DFT (PBEsol) gives HfMoN2 (P-6m2) a ΔH_f of -1.13 eV per atom.

SevenNet-0 (machine-learned potential) gives CdZn2O3 (Imm2, No. 44) a ΔH_f of -1.31 eV per atom.

DFT (PBE) gives CuBiS2 (Pnma, No. 62) (remark: doubtful: it includes the strain energy of another functional's geometry) a ΔH_f of -0.27 eV per atom. In experiments on CuBiS2 (Pnma), the formation enthalpy is -138.2 kJ/mol (298 K, EMF).

PET-OMat-S (machine-learned potential) gives ordered SnSe0.25S0.75 (Pm-3m, No. 221) a ΔH_f of -0.42 eV per atom.

DFT (PBEsol) predicts that Pb2CGe (R3m, No. 160) has a ΔH_f of 1.03 eV per atom.

WC predicts that Co2HfSi2 (I4/mmm) (remark: doubtful: it includes the strain energy of another functional's geometry) has a ΔH_f of -0.80 eV per atom.

DFT-LDA gives Zr2GeSi3N8 (C2/m, No. 12) a ΔH_f of -1.27 eV per atom.

MACE-MPA-0 (machine-learned potential) predicts that Li4H8O4I2BrCl (Pm) has a ΔH_f of -1.36 eV per atom.

PBE+D3(BJ) predicts that In3Ga9Te2SeS9 (P31m, No. 157) has a ΔH_f of -0.57 eV per atom.

r2SCAN meta-GGA gives Ba3W2O9 (R-3c, No. 167) (remark: doubtful: it includes the strain energy of another functional's geometry) a ΔH_f of -2.89 eV per atom.

DFT-LDA predicts that TaNbAs2P2 (Cm, No. 8) (remark: doubtful: it includes the strain energy of another functional's geometry) has a ΔH_f of -0.66 eV per atom.

DFT (PBE) predicts that Y3BiCl12 (Im-3m) (remark: doubtful: it includes the strain energy of another functional's geometry) has a ΔH_f of -1.96 eV per atom.

DFT-LDA gives TaNbN2 (Pmm2) a ΔH_f of -1.58 eV per atom.

DFT-LDA gives C16 Zr2Fe (remark: doubtful: it includes the strain energy of another functional's geometry) a ΔH_f of -0.14 eV per atom.

DFT-LDA predicts that Ag3ClF2 (I4/mmm, No. 139) (remark: doubtful: it includes the strain energy of another functional's geometry) has a ΔH_f of -0.77 eV per atom.

r2SCAN meta-GGA predicts that Cs4SnS4 (P-43m, No. 215) (remark: doubtful: it includes the strain energy of another functional's geometry) has a ΔH_f of -1.18 eV per atom.

DFT (PBE) gives Na2Bi2SO3 (Imm2, No. 44) a ΔH_f of -1.12 eV per atom.

DFT-LDA predicts that PbZnTe2 (P6_3mc, No. 186) has a ΔH_f of -0.17 eV per atom.

SevenNet-l3i5 (machine-learned potential) predicts that La2OS2 (Pnma, No. 62) has a ΔH_f of -2.69 eV per atom.

DFT-LDA predicts that Ti4O5 (I4/m) (remark: doubtful: it includes the strain energy of another functional's geometry) has a ΔH_f of -3.12 eV per atom.

DFT (PBEsol) gives Zr5AuSn3 (P6_3/mcm, No. 193) (remark: doubtful: it includes the strain energy of another functional's geometry) a ΔH_f of -0.66 eV per atom.

SevenNet-l3i5 (machine-learned potential) predicts that YScAl2N4 (Cmmm, No. 65) has a ΔH_f of -1.22 eV per atom.

DFT (PBE) gives ferroelectric LiNbO3 (R3c) a ΔH_f of -2.57 eV per atom. Experiment gives it a formation enthalpy of -1342 kJ/mol, or -2.782 eV/atom (rhombohedral, powder, 298 K, oxide melt solution calorimetry with thermochemical cycle).

DFT (PBE) gives K4SeS4 (P-43m, No. 215) a ΔH_f of -0.68 eV per atom.